Simulation summary

* Ga₅AlP₃As₃ (P1, no. 1), point defect Sn_{As} (next to 4 Ga), 1 in 9: DFT-PBEsol substitution energy E_sub 1.8 eV
* RbNaTiO₃ (C2/c, no. 15): DFT (r2SCAN) hole effective mass (harmonic mean over directions) 2.401 m₀
* SnGe(101̄0) (P3̄m1, no. 164), 7.4 Å film, hydrogen-capped: DFT (r2SCAN) CBM depth below vacuum 4.2 eV
* Al2SeS (R3m), sheet, 3 layers: PBE+D3(BJ) energy of cleavage 0.3 J/m2
* nickel monosilicide(001) (Pmmn, no. 59), 4.7 Å film: DFT-PBEsol specific surface energy 1.9 J/m2
* boron nitride (P6̄m2, no. 187), sheet, 3 layers: MS2 IP 5.9 eV
* HfWO₅ (Pmc2₁, no. 26), point defect Xeᵢ (q = 0), 28-atom cell: DFT-PBEsol largest atomic shift in the host crystal 0.532 Å
* wurtzite SiGe (P63mc), neutral Ar interstitial, 36-atom cell: DFT (r2SCAN) largest atomic shift in the host crystal 0.153 Å
* Si₂GeSn (P6̄m2, no. 187), point defect V_{Si} (q = 0) (next to 4 Si), 32-atom cell: DFT-PBE average DOS within approximately ±0.4 eV of the Fermi level 0.189 states/eV per atom
* SbNiO₃ (R3, no. 146), point defect V_{Sb} (q = 0) (site 1 of 2), 40-atom cell: DFT-PBE (remark: doubtful) total spin moment per cell 0.398 μB, largest atomic spin magnetic moment 1.453 μB
* MoSeTe (Pm), sheet, 2 layers: optB88-vdW average DOS within approximately ±0.2 eV of the Fermi level 0.269 states/eV per atom
* 3R-MoS2 (R3m): r²SCAN+rVV10 hole effective mass (harmonic mean over directions) 0.643 m₀; vs expt.: MoS2 (2H, P63/mmc): hole mass 0.8 m_e (in the basal plane, 20 K, ARPES)
* MgZnO₂(100) (Pmmn, no. 59), 6.1 Å film: DFT-PBE (remark: doubtful: the cells may differ in a second way, such as a distortion that only some of them made, so their differences needn't come from the stated change) specific surface energy 1.0 J/m2
* GeSi₉ (Cm, no. 8), point defect Al_{Si} (site 1 of 9), 1 in 27: DFT-PBEsol (remark: doubtful: the k-points may have missed a band edge, or a crossing of bands) calculated max. energy gap near EF 0.444 eV
* SnGeO₄ (Pmn2₁, no. 31), point defect V_{O} (q = 0) (next to 2 Ge and 1 Sn), 24-atom cell: DFT-PBE average outward movement of the atoms coordinating the defect site -0.129 Å, largest atomic shift in the host crystal 0.535 Å
* Ti₅SiN₈ (I4̄, no. 82), point defect Hᵢ (q = 0), 28-atom cell: DFT (r2SCAN) (remark: doubtful) total spin moment per cell 0.408 μB, largest atomic spin magnetic moment 0.067 μB
* HfVSe₄(001) (P2₁/c, no. 14), 11.9 Å film: DFT (r2SCAN) work function 5.4 eV
* CdHg₂S₃ (P3m1, no. 156), point defect Ag_{Hg} (site 1 of 2), 1 in 8: DFT-PBEsol lattice constant a 4.130 Å, lattice parameter c 10.12 Å, average nearest-neighbor distance at the 4-coordinate dopant site 2.465 Å, lattice volume change on a per-atom basis -1.483 %
* TaV₂ Laves phase (Fd3̄m, no. 227): DFT (r2SCAN) average DOS within approximately ±0.4 eV of the Fermi level 1.383 states/eV per atom
* KLaTi₂O₆(100) (I4̄2m, no. 121), 5.5 Å film: HSE03 CBM depth below vacuum 1.4 eV
* magnesia(001) (Fm3̄m, no. 225), 8.4 Å film: HSE06@PBE calculated band gap Eg 5.2 eV; vs expt.: bulk MgO (rock-salt, Fm-3m): band gap 7.8 eV (approximate)
* WMoSi₄(110) (Cmme, no. 67), 5.9 Å film: rSCAN work function 5.0 eV
* α-hafnium nitride bromide, point defect N_{Br} (q = 0), 24-atom cell: PBE+D3(BJ) (remark: doubtful) largest atomic spin magnetic moment 1.268 μB
* chalcopyrite CuGaSe2 (I-42d), (110) surface, 7.9 Å film: DFT-PBEsol specific surface energy 0.4 J/m2
* chalcopyrite AGS(110) (I4̄2d, no. 122), 6.1 Å film: PBE0@PBE CBM depth below vacuum 3.5 eV
* HfZr₃CN₃ (R3m, no. 160), point defect Nᵢ (q = 0), 32-atom cell, from the pure elements: MACE-MPA-0 (machine-learned potential) formation energy E_f 2.2 eV
* Ta₃SiC₄ (P4̄3m, no. 215): MACE-MPA-0 (machine-learned potential) Voigt–Reuss–Hill shear modulus 49.47 GPa, polycrystalline Young's modulus (Hill) 135.8 GPa, Γ-point frequency of the computational cell's topmost phonon branch 605.6 cm⁻¹, mixing enthalpy with respect to F4̄3m SiC and F4̄3m TaC 182.6 meV/atom, Poisson's ratio (Voigt–Reuss–Hill average) 0.372, polycrystalline longitudinal sound velocity 4.940 km/s
* Mn2FeSSe2 (P3m1), neutral Mn-on-S antisite, 24-atom cell: DFT-PBEsol average outward movement of the atoms coordinating the defect site -0.060 Å, largest atomic shift in the host crystal 0.507 Å
* Nb₂CN (Imm2, no. 44), point defect V_{C} (q = 0), 32-atom cell: DFT (r2SCAN) average DOS within approximately ±0.4 eV of the Fermi level 0.467 states/eV per atom
* fluorite-type cobalt disilicide, point defect Ge_{Si}, 6.25% Ge: DFT-PBEsol lattice constant a 5.328 Å, average nearest-neighbor distance at the 4-coordinate dopant site 2.335 Å, lattice volume change on a per-atom basis 1.036 %
* carborundum(100) (Pmma, no. 51), 7.5 Å film: Tersoff (force field) specific surface energy 0.9 J/m2; vs expt.: SiC (hexagonal, P63mc): mean surface energy 3 J/m²
* Ga₄AlP₄Sb (Cm, no. 8): SevenNet-l3i5 (machine-learned potential) transverse wave speed cT in a polycrystalline solid 2.968 km/s, elastic-constant Debye temperature TD 349.0 K